[Stillinger-Weber (force field)] wurtzite HgTe in P6₃mc: G_VRH = 14.44 GPa, VRH Young's modulus = 38.89 GPa, C11 = 62.67 GPa, C12 = 33.65 GPa, C13 = 30.61 GPa, C33 = 65.70 GPa; vs lab value: HgTe (F-43m): shear modulus = 14.6 GPa (290 K, Hill average from single-crystal stiffnesses), Young's modulus = 39.4 GPa (290 K, Hill average from single-crystal stiffnesses)
[revPBE] tetragonal HfO₂: formation energy = -3.33 eV atom⁻¹; vs lab value: HfO2 (phase not stated): formation enthalpy = -271.5 kcal/mol (298 K)
[PET-OMAD-S (machine-learned potential)] ScF₃ in Pnma: cell volume per atom = 10.6 A^3/atom; vs lab value: ScF3 (Pm-3m): volume = 16.15 Å³/atom (300 K, diffraction)
[SevenNet-l3i5 (machine-learned potential)] CrS2 in Fd-3m, started as R-3m (remark: doubtful: it includes the strain energy of another functional's geometry): E − E_1T = 2.36 meV per atom
[HSE06@PBE] GaAlN₂ in P3m1: calculated minimum direct energy gap = 4.220 eV
[r²SCAN] Ti2CSe2 in I4/mmm, on the lattice of Ti2CS2: density of states N(E) averaged over approximately EF ± 0.2 eV = 0.363 states/eV per atom
[HSE06@PBE] NaTlO₂ in R-3m: calculated E_gap = 1.77 eV
[rev-vdW-DF2] Ga2SbF in P-6m2: formation energy = -0.65 eV atom⁻¹
[DFT-LDA] VWSe₄, 2D sheet, +1% biaxial strain in its plane: calculated E_gap = 0.00 eV
[GGA-PBEsol] Cs₂AgTaS₄ in Fddd, +3% uniaxial strain along [001]: cell length a = 5.870 Å, unit-cell parameter b = 13.91 Å, unit-cell edge length c = 25.13 Å, mass density = 4.421 g cm⁻³, average nearest-neighbor distance = 2.624 Å, shortest Ta–X distance (X in the first shell) = 2.290 Å; vs lab value: Cs2AgTaS4 (Fddd): a = 5.976, b = 14.098, c = 24.61 Å (diffraction, on the paper's own axes)
[rigid-ion Morse (force field)] Cu₂ZnSiO₄ in P-3m1: cell volume per atom = 10.8 A^3/atom
[GW (G0W0@LDA)] tetragonal ZrO₂: calculated minimum direct energy gap = 5.808 eV; vs lab value: ZrO2 (tetragonal, P42/nmc): smallest direct gap = 5.87 eV (film, nanostructure, 5 nm layers in Al2O3 nanolaminate, Al2O3 absorption subtracted, optical transmission and reflection)
[r²SCAN] KBiMnO4 in Pna21: magnetic moment = 0.43 μB/atom
[PBE+D3(BJ)] SnMoS4 in P-6m2, +0.75% biaxial strain in the (0001) plane: (0001) out-of-plane strain = -0.226 %
[GGA-PBEsol] MgHg₂Te₃ in I-4m2 (remark: doubtful: the gap is so narrow that the bands may be crossed or inverted): calculated E_gap = 0.12 eV
[SevenNet-0 (machine-learned potential)] TaNbO₄ in Cmmm, at 8 GPa: cell volume per atom = 11.7 A^3/atom